Relaxed structures from a DFT study of Sn on S's site in WS2 (P63/mmc)

They can include metastable forms and reference structures, such as a clean host or a free molecule. Learned potentials proposed many of the starting structures, and made any amorphous part.

A periodic cell (S35SnW18), relaxed in HSE06:
54
Lattice="9.5115 0 0 4.7557 8.2372 0 0 0 12.4942" pbc="T T T"
S 1.588 0.915 1.524
S 4.757 0.912 1.526
S 7.926 0.915 1.526
S 3.176 3.663 1.527
S 6.34 3.662 1.525
S 9.515 3.662 1.525
S 4.757 6.404 1.525
S 7.929 6.406 1.527
S 11.096 6.407 1.528
W 3.172 1.829 3.071
W 6.332 1.83 3.071
W 9.51 1.825 3.07
W 4.755 4.574 3.076
W 7.92 4.572 3.071
W 11.099 4.573 3.073
W 6.338 7.313 3.07
W 9.508 7.317 3.079
W 12.68 7.311 3.071
S 1.595 0.909 4.61
S 4.756 0.916 4.625
S 7.918 0.91 4.609
S 3.177 3.662 4.626
S 6.341 3.662 4.625
S 9.512 3.666 4.61
S 4.759 6.405 4.626
S 7.926 6.405 4.625
S 11.1 6.405 4.625
Sn 9.456 1.793 7.176
S 3.145 1.834 7.868
S 6.359 1.829 7.861
S 7.948 4.535 7.871
S 11.09 4.548 7.865
S 4.756 4.576 7.876
S 9.509 7.317 7.857
S 12.689 7.342 7.86
S 6.323 7.356 7.87
W 4.761 0.918 9.404
W 7.936 0.923 9.45
W 6.354 3.647 9.412
W 3.163 3.659 9.415
W 4.75 6.429 9.41
W 7.932 6.408 9.402
W 11.102 6.408 9.404
W 1.6 0.93 9.461
W 9.536 3.663 9.46
S 4.764 4.584 10.941
S 9.507 7.314 10.942
S 3.191 1.831 10.979
S 6.328 1.829 10.968
S 9.516 1.83 10.977
S 7.926 4.58 10.969
S 11.109 4.59 10.978
S 6.348 7.313 10.97
S 12.676 7.31 10.966

A periodic cell (S35SnW18), relaxed in DD-RSH-CAM:
54
Lattice="9.5115 0 0 4.7557 8.2372 0 0 0 12.4942" pbc="T T T"
S 1.589 0.916 1.522
S 4.757 0.912 1.524
S 7.926 0.915 1.524
S 3.176 3.664 1.525
S 6.341 3.662 1.522
S 9.515 3.662 1.523
S 4.757 6.405 1.522
S 7.929 6.406 1.524
S 11.096 6.407 1.526
W 3.172 1.829 3.071
W 6.332 1.83 3.07
W 9.51 1.825 3.069
W 4.755 4.574 3.075
W 7.92 4.572 3.07
W 11.099 4.573 3.072
W 6.338 7.313 3.069
W 9.508 7.317 3.079
W 12.68 7.311 3.071
S 1.595 0.91 4.611
S 4.757 0.917 4.626
S 7.919 0.911 4.611
S 3.178 3.663 4.627
S 6.34 3.663 4.626
S 9.512 3.665 4.611
S 4.76 6.405 4.627
S 7.927 6.405 4.625
S 11.1 6.406 4.626
Sn 9.462 1.797 7.165
S 3.145 1.834 7.867
S 6.359 1.829 7.86
S 7.946 4.535 7.871
S 11.089 4.546 7.864
S 4.755 4.576 7.876
S 9.508 7.316 7.856
S 12.689 7.343 7.86
S 6.323 7.355 7.869
W 4.761 0.918 9.405
W 6.354 3.647 9.413
W 3.162 3.658 9.416
W 4.75 6.43 9.411
W 7.932 6.407 9.403
W 11.102 6.408 9.405
W 1.601 0.929 9.462
W 7.935 0.924 9.45
W 9.535 3.663 9.461
S 4.762 4.584 10.944
S 9.507 7.313 10.944
S 3.19 1.829 10.982
S 6.328 1.828 10.971
S 9.515 1.829 10.978
S 7.926 4.58 10.973
S 11.107 4.589 10.98
S 6.348 7.312 10.973
S 12.675 7.311 10.968
